{"compound": "ZrSeS", "space_group": "P3m1", "system": "using the r2SCAN-rVV10 relaxed structure", "experiment": "ZrSeS (alloy, P-3m1): band gap 1.32 eV (optical absorption)", "method": "PBEsol with ACBN0's U's", "computed band-gap energy [eV]": 0.8}
{"compound": "Cu4O3", "space_group": "I41/amd", "experiment": "Cu4O3 (I41/amd): optical gap 1.37 eV (the onset of strong absorption, above a weaker tail, at room temperature, by optical absorption, on a film)", "method": "optB88-vdW", "computed band-gap energy [eV]": 0.0}
{"compound": "InKS₂", "space_group": "C2/c", "method": "vdW-DF2", "computed band-gap energy [eV]": 1.6}
{"compound": "tetragonal WSrO₄", "method": "BEEF-vdW", "computed band-gap energy [eV]": 4.5}
{"compound": "orthorhombic YF₃", "method": "vdW-DF2", "computed band-gap energy [eV]": 7.5}
{"compound": "δ-PbCsI₃", "method": "r2SCANh", "computed band-gap energy [eV]": 3.4}
{"compound": "Mn₃Sm₂Sb₄S₁₂", "space_group": "C2/m", "experiment": "optical gap 1.5 eV", "method": "r2SCAN+rVV10, corrected for spin-orbit coupling", "remark": "4f levels left out", "computed band-gap energy [eV]": 1.1}
{"compound": "scheelite LuLiF₄", "experiment": "band gap 10.4 eV (scheelite, single crystal)", "method": "revPBE", "computed band-gap energy [eV]": 7.5}
{"compound": "anti-CdCl2-type Y₂C", "experiment": "band gap 0 eV (metallic, no gap)", "method": "HSEsol", "computed band-gap energy [eV]": 0.0}
{"compound": "Cr₂NiO₄", "space_group": "Fd-3m", "experiment": "optical gap 1.8 eV (spinel, ceramic, 298 K, UV-Vis absorption)", "method": "GGA-PBE", "computed band-gap energy [eV]": 0.0}
{"compound": "Ba4Ru3O10", "space_group": "Cmce", "method": "HSEsol", "computed band-gap energy [eV]": 1.6}
{"compound": "tetragonal BiOCl", "space_group": "P4/nmm", "system": "on the r2SCAN+rVV10 structure", "experiment": "optical gap 3.36 eV (at an unstated temperature, by diffuse reflectance, on a powder of 21 nm crystallites)", "method": "CAM-B3LYP", "computed band-gap energy [eV]": 6.4}
{"compound": "chalcopyrite InAgS₂", "experiment": "band gap 1.9 eV (chalcopyrite)", "method": "r2SCANh", "computed band-gap energy [eV]": 1.5}
{"compound": "PbB4O7", "space_group": "Pmn21", "method": "r2SCANh", "computed band-gap energy [eV]": 5.6}
{"compound": "alpha-Al₂O₃", "space_group": "R-3c", "system": "with r2SCAN cell and atomic positions", "experiment": "band gap 8.8 eV (α, direct)", "method": "G0W0@r2SCAN", "computed band-gap energy [eV]": 9.6}
{"compound": "orthorhombic MnTbO₃", "experiment": "smallest direct gap 1.7 eV (single crystal, 295 K, ellipsometry)", "method": "PBE+D3", "remark": "4f levels left out", "computed band-gap energy [eV]": 0.6}